| Compound | Space group | System | Theory | Remark | Result | measured |
|---|---|---|---|---|---|---|
| SbAs<sub>3</sub>O<sub>6</sub> | P4<sub>3</sub>32 | - | DFT-HSE06 | - | calculated minimum direct band gap 4.95 eV | - |
| hafnium tungsten boride (HfW<sub>2</sub>B<sub>3</sub>) | Cmcm | - | DFT-r2SCAN | - | shear modulus μ 212 GPa; modulus of elasticity in tension 516 GPa | - |
| W<sub>7</sub>PoO<sub>24</sub> | P-1 | - | r²SCAN+U | - | formation energy from the elements -1.98 eV atom⁻¹ | - |
| LaRhAs | I41md | - | DFT-r2SCAN | - | volume per atom 22.0 A^3/atom | volume = 21.84 Å³/atom (diffraction) |
| calcium copper gallium arsenide (Ca<sub>2</sub>CuGa<sub>2</sub>As<sub>3</sub>) | P-6m2 | - | DFT-r2SCAN | - | r2SCAN-calculated ε<sub>inf</sub> 12.17 | - |
| scandium magnesium hafnium arsenide (Sc<sub>2</sub>MgHfAs<sub>4</sub>) | I4/mmm | (100) face | DFT-r2SCAN | - | surface energy per unit area 0.65 J m-2 | - |
| yttrium zirconium nitride (YZr<sub>3</sub>N<sub>4</sub>) | Pm-3m | (100) face | the study of adsorption in HSE06 (starting from r²SCAN's structures) | - | hydrogen adsorption energy calculated with the HSE06 hybrid functional -0.55 eV; adsorption energy E<sub>ads</sub> of OH calculated with the HSE06 hybrid functional -1.73 eV; atomic hydrogen adsorption energy minus OH adsorption energy with the HSE06 hybrid functional 1.18 eV | - |
| Sc2Ge2O7 | Fd-3m | - | DFT-HSE06 | - | calculated minimum direct band gap 5.70 eV | - |
| zirconium niobium germanide (Zr<sub>2</sub>NbGe<sub>2</sub>) | Immm | - | DFT-r2SCAN | - | mean energy for a set of vacant lattice sites 2.10 eV | - |
| Zn2ScSbO6 | R3 | (01-12) surface | DFT-r2SCAN | may be polar | surface energy per unit area 1.52 J m-2 | - |
| intermetallic Rh<sub>3</sub>InAl<sub>2</sub> | P4/mmm | - | DFT-r2SCAN | - | bulk modulus 195 GPa | - |
| (20-23) η-MgZn<sub>2</sub> surface | - | - | DFT-r2SCAN | - | surface energy per unit area 1.03 J m-2 | - |
| Cr<sub>2</sub>B<sub>9</sub>P<sub>13</sub> | R3m | - | DFT-HSE06 | - | calculated VBM–CBM gap 0.74 eV | - |
| ordered Ga<sub>0.5</sub>Al<sub>0.5</sub>Sb | P-4m2 | - | an optimally tuned hybrid with spin-orbit coupling | - | calculated VBM–CBM gap 0.93 eV | - |
| Ca2ZrO4 | Pmc21 | - | DFT-r2SCAN | - | mass density 4.25 g/cm³; energy relative to competing phases 51 meV/atom; cohesive energy 6.47 eV atom⁻¹ | - |
| Ce2Ta2C3 | Cmmm | - | DFT-r2SCAN | - | shear modulus μ 116 GPa; modulus of elasticity in tension 292 GPa | - |